Computed values

According to DFT-r2SCAN, gadolinium hafnium oxide (Gd2Hf4O11) in Cm, monoclinic has a maximum local magnetic moment of 6.83 μ_B, a magnetisation μ_0M of 0.00 T and a lowest energy among non-FM spin configurations, referenced to FM of -1 meV per magnetic atom.

According to r2SCAN+rVV10, the ordered W0.5Mo0.5TeS (0 1 3) surface in Pmc21, orthorhombic (remark: may be polar) has a surface energy γ of 0.83 J/m2.

At the DFT-r2SCAN level, intermetallic Cu4Au3 in Immm, orthorhombic shows an elastic shear modulus of 39 GPa and a Young's modulus E of 108 GPa.

At the DFT-r2SCAN level, ReWCaCsO8 in P2/c, monoclinic shows a magnetic moment per atom of 0.00 μB/atom.

According to r2SCAN+rVV10, thorium bismuth antimonide (ThBiSb) in I4/mmm, tetragonal has an elastic shear modulus of 32 GPa and a Young's modulus E of 84 GPa.

At the SCAN level, barium lanthanum iridium silicide (BaLaIr2Si6) in P4mm, tetragonal shows a magnetic moment per atom of 0.00 μB/atom.

According to DFT-r2SCAN, HfBeGa2 in P4/mmm has a ρ of 9.12 g/cm³, a decomposition energy (negative if stable) of 67 meV atom⁻¹, a cohesion energy of 4.32 eV atom⁻¹ and a N(E_F) of 0.19 per eV per atom.

At the DFT-r2SCAN level, intermetallic MnFeAl2 in Pmmm, orthorhombic shows a maximum local magnetic moment of 3.30 μ_B, a magnetisation μ_0M of 0.00 T and a magnitude of the spin polarization at the Fermi level of 0.00 %. As measured, MnFeAl2 (alloy, Pm-3m) has a saturation moment per atom of 0.44 μB (2 K, SQUID).

At the DFT-r2SCAN level, intermetallic TbReCo in Cmcm, orthorhombic shows a compression modulus of 138 GPa.

According to DFT-PBEsol, lanthanum niobium tungsten oxide (La2Nb12W3O37) in C2/m, monoclinic has an E_f of -2.65 eV atom⁻¹.

At the r2SCAN+rVV10 level, MgGaAlSiN4 in Pc shows a compression modulus of 198 GPa.

At the DFT-r2SCAN level, the (100) surface of Li4ZnGa2 in Cmcm shows a work function of 3.75 eV.

According to r2SCAN+rVV10, Cd3ZnS4 in Pmn21 has a magnetic moment per atom of 0.00 μB/atom.

According to r2SCAN's bands fitted to HSE06's (with spin-orbit coupling), lutetium silver magnesium telluride (LuAgMgTe3) in P63mc, hexagonal (temperature: 600, bands: hse06, carriers: electrons, doping: 19) has an E_g used (HSE06+SOC) of 1.72 eV.

According to DFT-r2SCAN, the AlGaHgSiAs4 (0 1 0) surface in Pc, monoclinic has a surface energy γ of 0.54 J/m2.

According to DFT-r2SCAN, β-Sr2SiO4 in P21/c, monoclinic has a volume of 14.0 A^3/atom.

According to DFT-r2SCAN, the intermetallic Zn11Pb (3 1 0) surface in I41/amd, tetragonal has a surface energy γ of 0.77 J/m2.

At the r2SCAN+rVV10 level, GaSb3O6 in P21, monoclinic shows a volume of 15.9 A^3/atom.

At the DFT-r2SCAN level, Tl2GeS4 in C2/m, monoclinic shows an electronic dielectric permittivity ε_el (r2SCAN meta-GGA) of 6.37.

According to r2SCAN+U, calcium iron scandium oxide (CaFeScO4) in P21/m, monoclinic has an elastic shear modulus of 92 GPa and a Young's modulus E of 234 GPa.

According to DFT-r2SCAN, Sc4GeS3 in P4/mmm, tetragonal has a volume of 18.6 A^3/atom.

According to r2SCAN+rVV10, Mo(PO4)N in P4/n has an E_f of -1.86 eV atom⁻¹.

At the r2SCAN+rVV10 level, rubidium telluride (Rb2Te2) in Pbam, orthorhombic shows a ρ of 4.55 g/cm³, a decomposition energy (negative if stable) of 24 meV atom⁻¹ and a cohesion energy of 2.68 eV atom⁻¹.

At the r2SCAN+rVV10 level, magnesium lead arsenide (Mg2PbAs2) in P63/mmc, hexagonal shows a max. principal κ_L (300 K, BTE, r2SCAN) of 1.00 W/m-K.